{"formula": "Cd₃STe₂", "sg": "Imm2", "case": "-2% (001) biaxial strain", "xc": "WC", "atomic volume [Å3/atom]": 30.0}
{"formula": "vanadium niobium tantalum oxide VNbTaO₆", "sg": "P4₂nm", "case": "ferromagnetic (001) sheets with alternating magnetization", "xc": "DFT-PBEsol", "atomic volume [Å3/atom]": 11.2}
{"formula": "CaIrO3-type Al₂O₃", "case": "under 3 GPa", "xc": "DFT-PBEsol", "atomic volume [Å3/atom]": 8.1, "expt.": "Al2O3 (R-3c) at ambient pressure: volume 8.49 Å³/atom (diffraction)"}
{"formula": "C₅H₇N₃O₃", "sg": "P2₁/c", "case": "under 2 GPa", "xc": "rVV10", "atomic volume [Å3/atom]": 8.3, "expt.": "C5H7N3O3 (P21/c) at ambient pressure: volume 9.51 Å³/atom (120 K, diffraction)"}
{"formula": "Ta3Pb", "sg": "I-42m", "case": "-3% biaxial strain in the (110) plane", "xc": "SevenNet-l3i5 (machine-learned potential)", "atomic volume [Å3/atom]": 19.7}
{"formula": "Nb2Au3", "sg": "I4/mmm", "xc": "r²SCAN-L", "atomic volume [Å3/atom]": 17.7}
{"formula": "Ca₇As₃O₂", "sg": "I4/mmm", "xc": "MACE-MPA-0 (machine-learned potential)", "atomic volume [Å3/atom]": 22.3}
{"formula": "magnesium mercury zinc telluride MgHg₂Zn₃Te₆", "sg": "Pmm2", "case": "under 2 GPa", "xc": "PET-MAD-S 1.6 (machine-learned potential)", "atomic volume [Å3/atom]": 30.2}
{"formula": "rutile-type WO₂", "case": "+1% (100) biaxial strain", "xc": "SCAN", "atomic volume [Å3/atom]": 11.1, "expt.": "unstrained WO2 (P21/c): volume 11.09 Å³/atom (diffraction)"}
{"formula": "Zr₂PdMn₃Al₂ intermetallic", "sg": "P3m1", "case": "-1.6% (10-10) biaxial strain", "xc": "SevenNet-0 (machine-learned potential)", "atomic volume [Å3/atom]": 15.6}
{"formula": "CoPd₅ intermetallic", "sg": "C2/m", "xc": "MACE-MPA-0 (machine-learned potential)", "atomic volume [Å3/atom]": 14.9}
{"formula": "In5P2As2Sb", "sg": "C2", "xc": "DFT-PBEsol", "atomic volume [Å3/atom]": 28.2}
{"formula": "NbWIrCu intermetallic", "sg": "Pmm2", "xc": "PET-OMat-S (machine-learned potential)", "atomic volume [Å3/atom]": 15.2}
{"formula": "YbPt intermetallic", "sg": "Pm-3m", "case": "+1.2% (111) biaxial strain", "xc": "DFT-r2SCAN", "remark": "doubtful", "atomic volume [Å3/atom]": 20.6, "expt.": "unstrained YbPt (Pnma): volume 20.63 Å³/atom (diffraction)"}
{"formula": "calcium magnesium arsenide CaMg₅As₄", "sg": "P-3m1", "case": "-1% (0001) biaxial strain", "xc": "DFT-HSE06", "atomic volume [Å3/atom]": 21.9}
{"formula": "Sr2ZrPd3Sb4", "sg": "P-4m2", "xc": "DFT-r2SCAN", "atomic volume [Å3/atom]": 24.6}
{"formula": "Fe₃ZnCd₂ intermetallic", "sg": "P4/mmm", "xc": "DFT-PBEsol", "atomic volume [Å3/atom]": 14.2}
{"formula": "radium cadmium phosphide RaCd₂P₂", "sg": "P-3m1", "xc": "PET-MAD-S 1.6 (machine-learned potential)", "atomic volume [Å3/atom]": 27.2}
{"formula": "ordered Mg₀.₅Cd₀.₅S", "sg": "P4/mmm", "case": "under 3 GPa", "xc": "PET-OMat-S (machine-learned potential)", "atomic volume [Å3/atom]": 18.8}
{"formula": "ordered Pb₃Ge₁.₅Si₂.₅", "sg": "R3m", "xc": "PET-OMAD-S (machine-learned potential)", "atomic volume [Å3/atom]": 28.6}
{"formula": "ScInTe2", "sg": "P-3m1", "xc": "SCAN", "atomic volume [Å3/atom]": 31.5}
{"formula": "paraelectric LiTaO₃", "xc": "PET-OMat-S (machine-learned potential)", "atomic volume [Å3/atom]": 10.9, "expt.": "LiTaO3 (R3c): volume 10.57 Å³/atom (293 K, diffraction)"}
{"formula": "6H-ZnS", "case": "-2% (10-10) biaxial strain", "xc": "PET-OMat-S (machine-learned potential)", "atomic volume [Å3/atom]": 19.7, "expt.": "unstrained ZnS (16-layer polytype, P63mc): volume 19.78 Å³/atom (diffraction)"}
{"formula": "Ga₂Al₂NP₃", "sg": "P3m1", "xc": "DFT-HSE06", "atomic volume [Å3/atom]": 17.7}
{"formula": "MgZn4Se2Te3", "sg": "R3m", "xc": "DFT-HSE06", "atomic volume [Å3/atom]": 27.4}
{"formula": "RbGeCl₃", "sg": "R-3", "xc": "DFT-PBEsol", "atomic volume [Å3/atom]": 34.9, "expt.": "RbGeCl3 (P21/m): volume 30.86 Å³/atom (diffraction)"}
{"formula": "stillwellite-type PbBPO₅", "case": "under 3 GPa", "xc": "PET-MAD-S 1.6 (machine-learned potential)", "atomic volume [Å3/atom]": 11.6, "expt.": "PbBPO5 (P3121) at ambient pressure: volume 11.55 Å³/atom (diffraction)"}
{"formula": "Ba4Mg4AsP3O2", "sg": "Amm2", "case": "-1.5% biaxial strain in the (010) plane", "xc": "SevenNet-0+D3(BJ) (machine-learned potential)", "atomic volume [Å3/atom]": 22.1}
{"formula": "Fe₃Ir intermetallic", "sg": "P4/mmm", "xc": "TM", "atomic volume [Å3/atom]": 12.4}
{"formula": "Mo6Co7", "sg": "R-3m", "case": "+1.6% uniaxial strain along [0001]", "xc": "DFT-PBEsol", "atomic volume [Å3/atom]": 12.4, "expt.": "unstrained Mo6Co7 (R-3m): volume 12.90 Å³/atom (diffraction)"}
{"formula": "chromium silver selenide Cr₃AgSe₈", "sg": "C2/m", "case": "ferromagnetic (010) sheets with alternating magnetization", "xc": "DFT-PBEsol", "atomic volume [Å3/atom]": 22.4}
{"formula": "scandium indium sulfide ScIn₃S₆", "sg": "R-3", "case": "-1% (10-10) biaxial strain", "xc": "DFT-PBEsol", "atomic volume [Å3/atom]": 21.4}